Simulation summary

* GeSi2 [No. 44]: AM05 volume per atom 21.0 Å^3/atom
* strontium zirconium ruthenium oxide (Sr2ZrRuO6) [No. 87], -2% biaxial strain in the (001) plane: DFT (PBEsol) volume per atom 12.4 Å^3/atom
* Pb2SSe [No. 123]: DFT-LDA volume per atom 26.2 Å^3/atom
* elemental lead [No. 229]: optB86b-vdW volume per atom 30.8 Å^3/atom; vs measured: Pb (Fm-3m): volume = 30.33 Å³/atom (diffraction)
* Cr3O [P-31c], -1.2% uniaxial strain along [0001]: DFT (PBEsol) volume per atom 9.9 Å^3/atom
* SnSiGe2 [No. 115]: DFT (PBEsol) volume per atom 24.6 Å^3/atom
* Co3Fe intermetallic [No. 221]: r2SCAN meta-GGA volume per atom 11.1 Å^3/atom
* PtNi3Ge2Si2 [No. 6], -3% uniaxial strain along [001]: DFT (PBE) volume per atom 13.7 Å^3/atom
* silicon(IV) oxide [No. 82]: PET-OMAD-S (machine-learned potential) volume per atom 16.3 Å^3/atom; vs measured: SiO2 (P3221): volume = 12.58 Å³/atom (298 K, diffraction)
* HfSSe [No. 10], +1.5% biaxial strain in the (100) plane: PBE+D3(BJ) volume per atom 23.5 Å^3/atom
* FeSi-type osmium monosilicide [No. 198]: DFT (PBEsol) volume per atom 13.3 Å^3/atom; vs measured: volume = 13.22 Å³/atom (diffraction)
* NbW intermetallic [No. 166]: DFT (PBEsol) volume per atom 17.0 Å^3/atom
* PbAs2S4 [No. 62], at 3 GPa: DFT (PBE) volume per atom 21.3 Å^3/atom; vs measured: PbAs2S4 (Pnma) at ambient pressure: volume = 23.16 Å³/atom (diffraction)
* gallium aluminum antimonide (GaAlSb2) [No. 160], -0.75% uniaxial strain along [0001]: DFT (PBEsol) volume per atom 28.8 Å^3/atom
* AuAlC2O6 [No. 148]: MACE-MPA-0 (machine-learned potential) (remark: doubtful: it relaxed to a cell whose proportions differ from the given one's by over 8%) volume per atom 11.4 Å^3/atom
* lead hafnium titanium oxide (Pb2HfTiO6) [No. 99], at 20 GPa: DFT (PBE) volume per atom 12.2 Å^3/atom
* NbMo3S7Se [P3m1], -0.5% biaxial strain in the (0001) plane: PBE+D3(BJ) volume per atom 17.7 Å^3/atom
* calcite-type indium(III) borate [No. 167]: PET-MAD-S 1.6 (machine-learned potential) volume per atom 10.5 Å^3/atom; vs measured: volume = 10.36 Å³/atom (296 K, diffraction)
* Ga3SbAs2 [No. 156]: PBE+D4 volume per atom 24.9 Å^3/atom
* lead iron niobium oxide (Pb2FeNbO6) [No. 123]: MACE-MPA-0 (machine-learned potential) volume per atom 13.4 Å^3/atom
* Mo2S2SeTe [No. 156], -2% uniaxial strain along [0001]: PBE+D2 volume per atom 20.1 Å^3/atom
* InGaO3 [Cm], -2.4% biaxial strain in the (010) plane: PET-MAD-S 1.6 (machine-learned potential) volume per atom 11.8 Å^3/atom; vs measured: unstrained InGaO3 (P63/mmc): volume = 11.42 Å³/atom (diffraction)
* SnSiO4 [No. 65], -0.75% biaxial strain in the (001) plane: PBEsol+D3(BJ) volume per atom 9.9 Å^3/atom
* scandium barium tantalum oxide (ScBa2TaO6) [No. 25]: LAK volume per atom 14.5 Å^3/atom